First-principles data

[LDA] AlSb (F-43m): K0 = 56 GPa; vs measured: bulk modulus 58 GPa (zincblende)
[r²SCAN] rhombohedral RuCo2NiSi8 (R3m), -1.5% uniaxial strain parallel to [11-20]: unit cell dimension a = 3.787 Å, unit-cell parameter c = 38.45 Å, theoretical density = 5.305 g cm⁻³, average nearest-neighbor distance ⟨dNN⟩ = 2.291 Å, minimum first-shell distance around Si = 2.231 Å, maximum first-shell Si–neighbour separation r_max = 2.771 Å
[GGA-PBE] tetragonal CaMnSe3 (I4/m), +1.5% isotropic strain within the (110) plane (remark: not the ground state): unit-cell parameter c = 11.40 Å
[HSE06@PBE] tetragonal B2NP (P-4m2), Pm atomic arrangement with 67% mixed pairs: computed bandgap energy = 1.35 eV
[PBEsol+D3(BJ)] cubic ordered Al0.75Ga0.25As (P-43m), +3% isotropic strain within the (111) plane (remark: doubtful: it includes the strain energy of another functional's geometry): E_strained − E_unstrained = 45.82 meV atom⁻¹
[GGA-PBE] hexagonal magnesium oxide (MgO) (P63mc): Voigt–Reuss–Hill shear modulus = 48.38 GPa, Young's modulus E in the Hill approximation = 127.2 GPa, elastic stiffness constant C11 = 184.1 GPa, elastic stiffness constant C12 = 96.88 GPa, elastic stiffness constant C13 = 66.60 GPa; vs measured: MgO (Fm-3m): Young's modulus 310 GPa (ceramic, 298 K); MgO (periclase, Fm-3m): shear modulus 129.4 GPa (298 K, Voigt-Reuss-Hill average)
[EAM (force field)] D022 TaAl3 (I4/mmm), +1% uniaxial strain along [110]: min. optical phonon freq. at Γ (imag. as negative) = 114.4 1/cm
[r²SCAN] rhombohedral Li3Zn2 (R-3m): theoretical density = 3.402 g cm⁻³, average nearest-neighbor distance ⟨dNN⟩ = 2.609 Å, unit cell dimension a = 4.340 Å, average distance from the Zn site to its 14 nearest neighbors = 2.845 Å
[SevenNet-0 (machine-learned potential)] Sr2ZrTaO6 (P4/mmm) (remark: without LO-TO splitting): top zone-centre optical mode = 644 1/cm
[HSE06@PBE] trigonal B6As5N (P31m): computed lowest direct band-gap energy E_dir = 2.250 eV
[r²SCAN] trigonal Zn3SSe2 (P-3m1): volume = 17.9 Å^3/atom
[LDA] hexagonal cobalt(II) telluride (CoTe) (P63/mmc): average DOS within approximately ±0.2 eV of the Fermi level = 0.832 states/eV per atom
[GGA-PBEsol] rhombohedral Mn2NiCuSb2 (R3m), +0.8% uniaxial strain parallel to [0001]: average transverse strain = -0.225 %
[PBE+D3(BJ)] monoclinic SnPtS4 (C2/m): heat of formation = -0.51 eV per atom
[LDA] trigonal ordered KSnAs0.5Sb0.5 (P3m1): computed lowest direct band-gap energy E_dir = 0.376 eV
[PBE+U] tetragonal TbGd4Tl3 (I4/mcm) (remark: 4f levels left out): computed gap between occupied and unoccupied bands at the sampled k-points (may overestimate the band gap, reported as 0 below 0.1 eV) = 0.00 eV
[r²SCAN] tetragonal Ru4Pt2NiAl7 (P4mm), at a pressure of 8 GPa: average DOS within approximately ±0.4 eV of the Fermi level = 0.400 states/eV per atom
[Stillinger-Weber (force field)] Cd2Hg2SSeTe2 (Pmm2): Voigt–Reuss–Hill shear modulus = 20.42 GPa, Young's modulus E in the Hill approximation = 53.79 GPa, Poisson's ratio (Voigt–Reuss–Hill average) = 0.317, longitudinal sound velocity vl (polycrystalline) = 3.326 km s⁻¹, vt (polycrystal) = 1.722 km s⁻¹, Debye temperature ΘD from the average sound velocity = 184.9 K
[GGA-PBEsol] rhombohedral RhCo (R-3m): average DOS within approximately ±0.2 eV of the Fermi level = 1.501 states/eV per atom, ⟨vF⟩ = 3.475 10⁵ m/s, electron spin polarization in an energy window around EF = -29.65 %, largest local spin magnetic moment μ_spin = 1.912 μB
[revPBE] 10H-silicon carbide (P3m1), +2% uniaxial strain parallel to [1-100]: mh* (harmonic average over directions) = 0.657 m₀; vs measured: unstrained SiC (phase not stated): hole mass 1 m_e (mean value)
[PBE0@PBE] rhombohedral ordered KTa0.5Nb0.5O3 (R3m), +2.25% isotropic strain within the (0001) plane: computed lowest direct band-gap energy E_dir = 4.980 eV
[GGA-PBEsol] orthorhombic ordered Ta0.5Nb0.5N (Imm2), (001) biaxial strain, ε∥ = +3%, ε⊥ = 0: average nearest-neighbor distance ⟨dNN⟩ = 2.259 Å, minimum first-shell distance around Nb = 2.266 Å, maximum first-shell Nb–neighbour separation r_max = 2.290 Å
[GGA-PBE] Zn2HgSn (Cm): N(EF) = 0.327 states/eV per atom
[r²SCAN] cubic rubidium hexafluoromanganate(IV), (111) biaxial strain, ε∥ = +1.6%, ε⊥ = 0: magnetization M = 0.33 Bohr magnetons per atom
[HSE06@PBE] tungsten disulfide (WS2), 2D form: conduction band minimum below the vacuum level = 3.39 eV
[LDA] tetragonal MgPb (P4/mmm), +1.2% isotropic strain within the (001) plane (remark: doubtful): min. optical phonon freq. at Γ (imag. as negative) = 162.5 1/cm
[GGA-PBE] hexagonal CoPd (P-6m2), -1.5% uniaxial strain parallel to [0001]: volume = 13.4 Å^3/atom
[GGA-PBE] rhombohedral ordered Na0.5Li0.5NbO3 (R3), at a pressure of 6 GPa: volume = 11.3 Å^3/atom
[WC] cubic CaCu3Pt4O12 (Im-3): computed bandgap energy = 0.00 eV
[PBE+U] orthorhombic Mn2PbO4 (Ama2): magnetization M = 1.14 Bohr magnetons per atom
[GGA-PBE] CuGaO2 (P3m1) (remark: without LO-TO splitting): top zone-centre optical mode = 540 1/cm; vs measured: CuGaO2 (rhombohedral delafossite, R-3m): highest zone-centre phonon 729 cm⁻¹ (Raman spectroscopy)
[rev-vdW-DF2] orthorhombic PbGeS2 (Pmc21), -0.5% uniaxial strain parallel to [100]: volume = 23.3 Å^3/atom